Computed values

compound  symmetry  case  method  result  expt.
Be₁₃Cu₂Te₁₄  Pm  -  r2SCAN  volume per atom 22.4 Å^3/atom  -
Si₂ON₂ (disilicon dinitride oxide)  Cmc2₁  (010) surface plane  r2SCAN  specific surface energy 2.27 J m⁻²  -
Ba₈Bi₃C₆H₆Te₃I₄F₁₅  P3  -  rev-vdW-DF2  ΔH_f -2.16 eV/atom  -
BiMgSiS4  P4/nnc  -  r2SCAN  shear modulus of elasticity 14 GPa; Young's modulus 34 GPa  -
double perovskite TaScBa₂O₆  -  -  HSE06  calculated band gap 4.68 eV  band gap 4.66 eV (powder, diffuse reflectance)
FePS₃ (iron thiophosphate)  C2/m  -  r2SCAN+rVV10  volume per atom 19.4 Å^3/atom  volume 19.57 Å³/atom (diffraction)
ordered Sn₀.₅Ge₀.₅Te  Fd-3m  -  HSE06 with spin-orbit coupling  calculated band gap 0.18 eV  -
Sr2AlGeO6  Fm-3m  -  PBEsol  ΔH_f -2.54 eV/atom  -
ordered Ga₀.₅Al₀.₅Sb  I-42d  temperature: 300, bands: hse06, carriers: electrons, doping: 19  perturbation theory (r2SCAN)  ε_∞ (AMSET input) 12.2  -
NbTlI₃BrCl₂  P1  (102) surface plane  r2SCAN+rVV10  specific surface energy 0.16 J m⁻²  -
Au₂BaSiS₄  I222  -  TASK  calculated band gap 2.37 eV  -
Mg₂SnO₄ (magnesium orthostannate)  Cmmm  temperature: 300  r2SCAN+rVV10  c-axis phonon thermal conductivity κ_ph at T = 300 K (Boltzmann transport equation, r²SCAN meta-GGA) 13.44 W m-1 K-1  -